Simulation summary

| formula | space group | system | measured | functional | remark | result |
|---|---|---|---|---|---|---|
| Ga₅AlSbAs₅ | P2 | - | - | PBE | - | E_f -0.32 eV per atom |
| AuCrS2 | R-3m | - | - | WC | - | largest local spin magnetic moment μ_spin 2.754 μB |
| bcc Fe | Im-3m | (111) surface, 5.6 Å film | - | PBEsol | doubtful | electronic density of states near the Fermi level (within about 0.2 eV) 1.318 states/eV per atom; spin polarisation near the Fermi level -29.43 % |
| geikielite (MgTiO₃) | - | Cu(Mg), 1-in-8 replacement | - | PBEsol | - | unit-cell parameter a 5.046 angstrom; c-axis lattice parameter 13.85 angstrom; average of the 6 shortest interatomic distances from the doping site 2.088 angstrom; change in average atomic volume -0.208 % |
| ordered Hf₀.₅Zr₀.₅O₂ | - | (010)-oriented film, thickness ≈ 7 Å, indexed as {100} in the underlying tetragonal cell, S substituted for the outermost O | - | PBEsol | - | electron work function 4.36 eV |
| WNbO₄(010) surface | Cmmm | 3.5 Å thick | - | PBE | - | electronic density of states near the Fermi level (within about 0.2 eV) 0.628 states/eV per atom |
| AuCd-type MoIr | - | - | - | PET-MAD-S 1.6 (machine-learned potential) | - | E_f -0.31 eV per atom |
| Ba₂FeNbO₆ | P4/mmm | N(O) (next to 2 Nb), dopant: N, 8.33% | - | PBEsol | - | electronic density of states near the Fermi level (within about 0.4 eV) 0.222 states/eV per atom; spin polarisation near the Fermi level -33.43 %; total spin moment ms of the cell 7.225 μB; largest local spin magnetic moment μ_spin 3.041 μB |
| proustite (Ag₃AsS₃) | - | - | a = 10.767, c = 8.713 Å (35 K, diffraction) | PBEsol | - | unit-cell parameter a 10.63 angstrom; c-axis lattice parameter 8.778 angstrom |
| CdHgTe2 | P-4m2 | - | - | LDA | - | energy relative to the composition-weighted average of CdTe and HgTe in their F4̄3m forms 3.927 meV per atom |
| NiCuAl | P3m1 | Ni(Cu)⁰, 27-atom cell, μi = μi(pure element) | - | RPBE | doubtful: it includes the strain energy of another functional's geometry | ΔEf -0.39 eV |
| ordered Al₀.₅In₀.₅P₀.₅As₀.₅ | Pm | - | - | PBEsol | - | average distance d_avg from In to the 4 nearest atoms 2.572 angstrom; average distance d_avg from Al to the 4 nearest atoms 2.431 angstrom |
| NaCl-type CaTe | - | V(Te)⁰, Te-rich limit, 32-atom supercell | - | PBE | - | ΔEf 4.02 eV |
| NbCrAlC | P6₃mc | - | - | LDA | - | electronic density of states near the Fermi level (within about 0.4 eV) 0.583 states/eV per atom |
| PdSeS | P2₁/c | - | - | MACE-MPA-0 (machine-learned potential) | doubtful: it relaxed to a cell whose proportions differ from the given one's by over 8% | E_f -0.28 eV per atom |
| MgAl(112̄0) surface | R3̄m | 9.2 Å thick | - | PBE | - | electronic density of states near the Fermi level (within about 0.2 eV) 0.413 states/eV per atom |
| GeSiC | P3m1 | - | - | PBE | - | E_f 0.45 eV per atom |
| demicheleite-(Br) (BiSBr) | - | - | band gap = 1.95 eV (experimental value quoted from Springer Materials) | PBEsol | - | calculated largest Eg near the Fermi energy 1.801 eV; calculated E_LUMO − E_HOMO 1.801 eV |
| ordered Cs₀.₅Rb₀.₅GaS₂ | C2 | - | - | HSE06@PBE | - | calculated Eg (direct) 3.945 eV |
| Ta2TiGe2Si4 | C222 | - | - | PET-MAD-S 1.6 (machine-learned potential) | - | average volume per atom 14.7 A^3/atom |
| TiSiC₂(112̄0) surface | P3m1 | 8.1 Å thick | - | PW91 | doubtful: it includes the strain energy of another functional's geometry | surface energy σ 1.86 J/m2 |
| InGaSSe | R3m | - | - | optB86b-vdW | - | electron effective mass 0.12 m_0 |
| ScTe₂Sb₃Se(112̄0) surface | R3m | 10.4 Å thick | - | PBEsol | doubtful: it includes the strain energy of another functional's geometry | surface energy σ 0.30 J/m2 |
| PdPt₃Ge₂Si₂ | Pm | - | - | PBE | - | average volume per atom 16.2 A^3/atom |
| ordered Hg₀.₅Zn₀.₅Te(112̄0) surface | R3m | 8.8 Å thick | - | HSE06 | - | ionisation energy 5.48 eV |
| MoSSe | P1̄ | In(Mo) (site 1 of 2), 1-in-8 replacement | - | SevenNet-0+D3(BJ) (machine-learned potential) | - | substitution energy E_sub 3.42 eV |
| MnCoPd₂ | Pmmm | - | - | PBE | - | electronic density of states near the Fermi level (within about 0.2 eV) 0.838 states/eV per atom; Fermi-surface average of vF 3.041 10⁵ m/s; spin polarisation near the Fermi level -63.87 %; shear modulus (VRH average) 68.59 GPa; Young's modulus E in the Hill approximation 179.2 GPa; largest local spin magnetic moment μ_spin 3.729 μB |
| fcc Ca(110) surface | Fm3̄m | 17.4 Å thick | - | r2SCAN | - | electronic density of states near the Fermi level (within about 0.2 eV) 1.210 states/eV per atom |
| AgIn | - | (100)-oriented film, thickness ≈ 12 Å, indexed as {101} in the underlying tetragonal cell, Au substituted for the outermost In | - | LDA (VWN) | doubtful | electronic density of states near the Fermi level (within about 0.2 eV) 0.344 states/eV per atom |
| Pb₃SSeTe(112̄0) surface | P3m1 | 8.6 Å thick | - | r2SCAN | doubtful: it includes the strain energy of another functional's geometry | surface energy σ 0.29 J/m2 |
| NbAs(110) surface | I4₁md | 4.8 Å thick | - | PBE | - | electron work function 4.60 eV |
| ordered In₀.₅Ga₀.₅AlO₃ | Cm | - | - | LDA | - | average volume per atom 10.1 A^3/atom |